DFT results

ordered Ta₀.₂₅Nb₀.₇₅ [Fm3̄m, #225] was studied in MACE-MPA-0 (machine-learned potential), where its average volume per atom equals 18 A^3/atom. Within DFT-PBEsol, MnFe [Pm-3m] is found to have a magnetization M of 1.5 μB per atom. Within r2SCAN+D3(BJ), a substitutional Te impurity at the Se site (site 2 of 2) in WSSe [P6̄m2, #187] (1 of 16 replaced) is found to have a substitutional energy of 1.0 eV. AgPt₃Au₂ [C2, #5] was studied in MACE-MPA-0 (machine-learned potential), where its formation enthalpy equals 0.0 eV atom⁻¹. Within r2SCAN+D4, BaThTe₄(110) surface [C2/m, #12] (17.1 Å thick) is found to have an E_vac − E_CBM of 4.7 eV. Within DFT-PBE, YSc2N3 [Immm] is found to have an average volume per atom of 13 A^3/atom. Within DFT-PBEsol, B2 IrAl is found to have a formation enthalpy of -0.9 eV atom⁻¹. In experiments on IrAl (Pm-3m), the formation enthalpy is -185.5 kJ/mol (powder, direct synthesis calorimetry). The neutral Si vacancy in SiGe₂N₄ [I4̄2d, #122] (28-atom supercell, elemental reference states) was studied in r2SCAN+D3(BJ) (remark: doubtful: it includes the strain energy of another functional's geometry), where its E_f equals 10.6 eV. The neutral Ti vacancy in TiAsCl [P3m1, #156] (biaxially strained by +1% in the (0001) plane, cell of 27 atoms) was studied in PBE+D3(BJ), where its mean radial displacement of the defect's first coordination shell (positive outward) equals -0.148 angstrom and its maximum atomic displacement in the host lattice equals 1.142 angstrom. The neutral W vacancy in WCu [P4/mmm, #123] (in-plane strain: -3% biaxial, plane: (001), cell size: 32 atoms, μ_W at the W-rich limit) was studied in optB88-vdW (remark: doubtful: it includes the strain energy of another functional's geometry), where its E_f equals 0.5 eV. Within PW91, Mo (molybdenum) is found to have a DOS within ~0.2 eV of EF of 0.641 states/eV per atom and a mean magnitude of the group velocity on the Fermi surface of 7.836 10⁵ m/s. The neutral C vacancy (6-fold site) in rhombohedral aluminum carbide (biaxially strained by +1.5% in the (0001) plane, cell of 49 atoms) was studied in DFT-r2SCAN (remark: doubtful), where its computed maximum bandgap in the neighbourhood of the Fermi energy equals 0.666 eV. As measured, undoped Al4C3 (R-3m) has a band gap of 2.3 eV (single crystal, optical absorption). Within DFT-r2SCAN, a neutral H interstitial in cubic tungsten trioxide (32-atom simulation cell) is found to have a computed maximum bandgap in the neighbourhood of the Fermi energy of 0.519 eV and a computed electronic gap between occupied and empty levels of 0.519 eV. In the lab, undoped WO3 (phase not stated) shows a band gap of 2.8 eV (indirect, approximate). Ni₂CdPb [P6̄m2, #187] was studied in DFT-PBE, where its formation enthalpy equals 0.0 eV atom⁻¹. Within r2SCAN+rVV10, a substitutional Cu impurity at the Pt site in Pt₂Ga₃ [P3̄m1, #164] (1 of 12 replaced) (remark: doubtful) is found to have a substitutional energy of 1.4 eV. Within DFT-r2SCAN, 6R-CaSi2 [R-3m] is found to have a DOS within ~0.2 eV of EF of 0.150 states/eV per atom. CsBiO₃ [Pm3̄m, #221] was studied in DFT-PBEsol, where its average volume per atom equals 16 A^3/atom. Within DFT-r2SCAN, hexagonal close-packed rhenium(101̄1) surface (10.5 Å thick) is found to have a work function Φ of 5.0 eV. Experimentally, it has a work function of 5.36 eV ((10-11) face, clean, annealed below 800 K, second of two surface structures; flat facet may raise measured value, probe-hole field emission). Within DFT-PBE, monoclinic hafnium oxide(010) surface (5.2 Å thick) is found to have a computed band gap of 2.1 eV. As measured, bulk HfO2 (monoclinic, P21/c) has a band gap of 5.8 eV. A nanosheet of PTaC₂ [P3m1, #156] (1L) was studied in PBE+D3(BJ), where its computed band gap equals 0.0 eV. Within PET-OMat-S+D3(BJ) (machine-learned potential), Te₇Se₅ [P1, #1] is found to have a compression modulus of 31 GPa. The neutral Sn vacancy in ordered Sn₀.₁₂₅Si₀.₈₇₅ [Cm, #8] (supercell of 32 atoms, under silicon-rich conditions) was studied in DFT-PBE (remark: doubtful: it includes the strain energy of another functional's geometry), where its E_f equals 3.1 eV. Within DFT-PBE, WMoN2 [Pmm2] is found to have a lattice parameter a of 2.872 angstrom, a b-axis length of 2.881 angstrom and a cell length c of 4.980 angstrom. The (10-10) surface of layered hexagonal AlN [P63/mmc] (11.5 Å film) was studied in HSE06@PBE, where its computed band gap equals 2.9 eV. Experiment gives bulk AlN (wurtzite, P63mc) a band gap of 6.2 eV (300 K, direct).